## collapsed tetragonal CaFe2As2 (space group I4/mmm), (101) surface, 7.3 Å film
PBEsol results
remark: doubtful
work function: 4.64 eV
experiment: CaFe2As2 (122-type iron arsenide, I4/mmm): work function = 2.7 eV ((001) face, photoemission spectroscopy)

## tetragonal ordered SrZr$_{0.5}$Ti$_{0.5}$O$_{3}$ (space group I4/m, #87)
HSE06+D3(BJ) results
calculated lowest direct bandgap: 4.418 eV